Calculated properties

1. Ti₄TaRh₃ in P4/mmm, no. 123: SG4 density of states within about 0.2 eV of the Fermi level 1.028 states/eV per atom
2. MgNiSc₂ in P4/mmm, no. 123: PBEsol density of states within about 0.4 eV of the Fermi level 0.803 states/eV per atom, shear modulus (Hill average) 40.13 GPa, Young's modulus (Hill average) 102.4 GPa, highest zone-centre vibration of the computed cell 386.2 cm⁻¹, Poisson's ratio (Hill average) 0.276, longitudinal speed of sound in a polycrystal 5.743 km/s
3. Pb₆S₂SeTe₃ in C2/m, no. 12: optB88-vdW calculated band gap 0.63 eV
4. ordered GeSe₀.₅S₀.₅ in Cm, no. 8: rVV10 (remark: doubtful: it relaxed to a cell whose proportions differ from the given one's by over 8%) bulk modulus 31 GPa
5. Cd2Sc2O5 in R3m: r2SCAN lowest optical phonon at the zone centre (negative if imaginary) 42.29 cm⁻¹
6. silica in P2₁/c, no. 14, -2.4% equibiaxial strain in (001): r²SCAN+D3(BJ)-ATM lowest optical phonon at the zone centre (negative if imaginary) 48.33 cm⁻¹, mean electronic relative permittivity 2.304, long-wavelength refractive index (mean over directions) 1.518 [experiment: unstrained SiO2 (amorphous): electronic permittivity = 2.25; unstrained SiO2 (quartz, P3121): refractive index = 1.54 (at 633 nm)]
7. Pb₇SnS₈ in P4/mmm, no. 123: PET-OMat-S (machine-learned potential) elastic constant C44 15.43 GPa, Poisson's ratio (Hill average) 0.279, longitudinal speed of sound in a polycrystal 3.483 km/s, transverse speed of sound in a polycrystal 1.928 km/s, elastic Debye temperature 213.7 K
8. zinc metavanadate in Amm2, no. 38, at 4 gigapascals: r2SCAN calculated band gap 1.90 eV [experiment: ZnV2O6 (C2/m) at ambient pressure: band gap = 2.09 eV (powder, diffuse reflectance)]